[HSE06] LaPbO2Br (I4mm), +2% biaxial strain in the (001) plane: calculated band gap = 3.7 eV
[rev-vdW-DF2] Hf3Te2 (I4/mmm), +3% uniaxial strain along [100]: calculated band gap = 0.0 eV
[r²SCAN+SOC] Cu2CdSnSe2Te2 (Fmm2): volume = 27 Å³ per atom
[HSE06] CsAgAsCl6 (C2), -0.5% uniaxial strain along [001]: volume = 35 Å³ per atom
[WC] cubic Li3Sb: formation energy = -0.7 eV per atom
[PET-MAD-S 1.6 (machine-learned potential)] InGe2Te3 (P-3m1): elastic constant C44 = 37.61 GPa, Poisson's ratio (Hill average) = 0.240, longitudinal speed of sound in a polycrystal = 3.562 km/s, transverse speed of sound in a polycrystal = 2.083 km/s, elastic Debye temperature = 226.9 K
[MS0] K2CaIBr3 (Cm), +2% uniaxial strain along [010]: volume = 36 Å³ per atom
[WC] Ta2W4Mo (R-3m), +1.6% uniaxial strain along [0001]: density of states within about 0.2 eV of the Fermi level = 0.381 states/eV per atom
[PBEsol] Ga5P4Sb (I-4): long-wavelength refractive index (mean over directions) = 3.480
[PBEsol] BaCaSi (Pnma): volume = 32 Å³ per atom
[r2SCAN] Au3In (P6_3/mmc): density = 15.95 g/cm³, mean distance to the nearest neighbour = 2.948 Å, lattice constant a = 5.950 Å, lattice constant c = 4.793 Å, mean distance from the Au site to its 12 nearest neighbours = 2.962 Å
[PBEsol] stannite Cu2MnSnSe4 (I-42m), -1% biaxial strain in the (001) plane: density of states within about 0.2 eV of the Fermi level = 0.217 states/eV per atom, spin polarisation near the Fermi level = 6.95 %, largest spin moment on one atom = 3.997 μB, energy relative to the unstrained cell = 0.951 meV/atom, mean in-plane stress, positive in tension = -0.654 GPa
[PET-MAD-S 1.6+D3(BJ) (machine-learned potential)] Cs2SrCaCl6 (Fm-3m) (remark: without LO-TO splitting): highest zone-center phonon = 277 cm⁻¹
[r²SCAN+D4] Bi2Sb4O8Se (P-1): electron effective mass = 0.60 electron masses
[vdW-DF3-opt1] Y2ZnAl (Fm-3m): formation energy = -0.4 eV per atom
[r²SCAN+rVV10] MgAu4Sn (F-43m): formation energy = -0.1 eV per atom
[r2SCAN] Mg2Zn3SSe4 (R3m): electron effective mass = 0.16 electron masses
[r2SCAN] Cu2PtNi (Pmmm): formation energy = 0.0 eV per atom
[MACE-MPA-0 (machine-learned potential)] ordered In0.2Al0.8N (I-4m2): volume = 12 Å³ per atom
[CHGNet 0.3.0+D3(BJ) (machine-learned potential)] LiSO3F (C2/m), +0.75% biaxial strain in the (001) plane (remark: without LO-TO splitting): highest zone-center phonon = 1250 cm⁻¹
[r²SCAN+rVV10] WOF3 (Cmcm), +0.8% biaxial strain in the (100) plane: lowest optical phonon at the zone centre (negative if imaginary) = 95.32 cm⁻¹
[DD-RSH-CAM] CaMgW2O8 (I-4): calculated band gap = 6.6 eV
[r2SCAN] scheelite YNbO4, +0.75% uniaxial strain along [001]: mean transverse strain = -0.134 %
[r2SCAN] K3PSe3S (Cm): mean distance from the K site to its 4 nearest neighbours = 3.302 Å
[LDA] alpha-quartz SiO2 (P3_221): calculated band gap = 5.8 eV; vs observed: band gap = 9.0 eV (quartz, approximate)
[r2SCAN] InPS3Se (P1), -1.5% uniaxial strain along [001]: longest distance from S to its first shell of neighbours = 2.051 Å, mean transverse strain = 0.468 %
[PBEsol] Ba4ZnCd (Cmmm): lowest optical phonon at the zone centre (negative if imaginary) = 38.59 cm⁻¹
[TPSS] V2CN (P-6m2): density of states within about 0.2 eV of the Fermi level = 0.564 states/eV per atom, mean Fermi velocity = 4.077 10⁵ m/s
[vdW-DF2] LaScIr (P4/nmm): density of states within about 0.2 eV of the Fermi level = 1.382 states/eV per atom
[LDA] Sc5InYN7 (R3m): calculated band gap = 0.2 eV
[PBEsol] MgAl2O4 spinel (Fd-3m), -1% biaxial strain in the (110) plane: volume = 9 Å³ per atom; vs observed: unstrained MgAl2O4 (Fd-3m): volume = 9.42 Å³/atom (diffraction)
[PBEsol] Ag6AsPS8 (Pm): calculated band gap = 0.5 eV